Formula  Symmetry  System  Theory  Remark  Result  experiment
In8As3Sb5  C222  -  MS0  -  density of states N(E) averaged over approximately EF ± 0.4 eV 0.413 states/eV per atom  -
W2MoSiC4  P3m1  P3m1 order with 10% unlike pairs  LDA  -  density of states N(E) averaged over approximately EF ± 0.4 eV 0.530 states/eV per atom  -
SrMnNiGa2  C2  -  HSE06  -  density of states N(E) averaged over approximately EF ± 0.4 eV 0.386 states/eV per atom; spin polarization near EF 4.45 %; highest spin moment of any atom 3.953 Bohr magnetons  -
Co4CuSe8  F-43m  -1.2% uniaxial strain along [001]  PBEsol  -  density of states N(E) averaged over approximately EF ± 0.4 eV 0.538 states/eV per atom; E(ε) − E(0) 0.486 meV per atom; longitudinal stress in uniaxial tension (+) or compression (−) -0.737 GPa  -
GeSeS  P4/mbm  -  LDA  -  density of states N(E) averaged over approximately EF ± 0.4 eV 0.135 states/eV per atom  -
EuNi4Sb2  P4_2/mnm  -  HSE06  -  density of states N(E) averaged over approximately EF ± 0.4 eV 0.453 states/eV per atom; spin polarization near EF -21.14 %; highest spin moment of any atom 6.934 Bohr magnetons  -
ScSb2  P4/nmm  -  PBEsol+SOC  -  density of states N(E) averaged over approximately EF ± 0.4 eV 0.577 states/eV per atom  -
CrPt5  Pm  +1.2% uniaxial strain along [010]  PBEsol  -  density of states N(E) averaged over approximately EF ± 0.4 eV 1.251 states/eV per atom; highest spin moment of any atom 2.490 Bohr magnetons; E(ε) − E(0) 1.842 meV per atom; longitudinal stress in uniaxial tension (+) or compression (−) 3.275 GPa  -
ZrTiSi4  P-1  +4.5% shear strain between [100] and [010]  r2SCAN  -  density of states N(E) averaged over approximately EF ± 0.4 eV 0.304 states/eV per atom; E(ε) − E(0) 9.856 meV per atom; τ_shear 4.316 GPa  -
LiNi2  Imma  -  PBEsol+SOC  -  density of states N(E) averaged over approximately EF ± 0.4 eV 1.000 states/eV per atom; highest spin moment of any atom 0.418 Bohr magnetons; largest absolute orbital contribution to an atom's magnetic moment 0.040 Bohr magnetons  -
BaSrZrTaO6  P4/nmm  -  r2SCAN  -  density of states N(E) averaged over approximately EF ± 0.4 eV 0.197 states/eV per atom  -
BaPdGa  P2_1/c  on the lattice of CaPdGa  r2SCAN  -  density of states N(E) averaged over approximately EF ± 0.4 eV 0.503 states/eV per atom  -
Nb3Ru5Ir4  Pmmm  on the lattice of Nb3Ru5Co4  r2SCAN+rVV10  -  density of states N(E) averaged over approximately EF ± 0.4 eV 0.687 states/eV per atom  -
Ti2Nb4Mo8AlAg  C2/m  +0.8% uniaxial strain along [100]  HSE06  -  density of states N(E) averaged over approximately EF ± 0.4 eV 0.742 states/eV per atom; E(ε) − E(0) 0.766 meV per atom; longitudinal stress in uniaxial tension (+) or compression (−) 1.781 GPa  -
Co5Al6  Immm  -  r2SCAN  -  density of states N(E) averaged over approximately EF ± 0.4 eV 0.396 states/eV per atom  -
Pt7Ge2Si2  P3m1  -  LDA  -  density of states N(E) averaged over approximately EF ± 0.4 eV 0.361 states/eV per atom  -
NpMn2Si2  P4/mmm  -  LDA  -  density of states N(E) averaged over approximately EF ± 0.4 eV 1.873 states/eV per atom; spin polarization near EF 0.08 %; highest spin moment of any atom 3.024 Bohr magnetons  -
Au12Sn3Sb  Fmm2  -  SOGGA  -  density of states N(E) averaged over approximately EF ± 0.4 eV 0.277 states/eV per atom  -
MnRu4Si3  I4/mmm  -  HSE06  -  density of states N(E) averaged over approximately EF ± 0.4 eV 0.240 states/eV per atom; highest spin moment of any atom 3.909 Bohr magnetons  -
CoPt3  Pm-3m  spins tetrahedral  PBEsol  -  density of states N(E) averaged over approximately EF ± 0.4 eV 1.511 states/eV per atom; highest spin moment of any atom 1.928 Bohr magnetons; energy relative to the state initialized with parallel spins 63.41 meV per Co atom  CoPt3 (Cu3Au type, Pm-3m): ordered moment = 1.64 μB (for Co, atomically ordered)
Au2Sn3Pb  P4_2/mcm  -  LAK  doubtful: the k-mesh, or the interpolation on it, may be too coarse  density of states N(E) averaged over approximately EF ± 0.4 eV 0.516 states/eV per atom  -
Au9CuNi2  Cmmm  -  r2SCAN  -  density of states N(E) averaged over approximately EF ± 0.4 eV 0.516 states/eV per atom  -
RuBiO3  Pm-3m  on the lattice of CrBiO3  vdW-DF  -  density of states N(E) averaged over approximately EF ± 0.4 eV 0.766 states/eV per atom  -
Sr2CuMnO3Se  P4/nmm  -  SOGGA  -  density of states N(E) averaged over approximately EF ± 0.4 eV 0.183 states/eV per atom; spin polarization near EF 81.94 %; highest spin moment of any atom 3.476 Bohr magnetons  ordered moment = 3.76 μB (for Mn, neutron powder diffraction)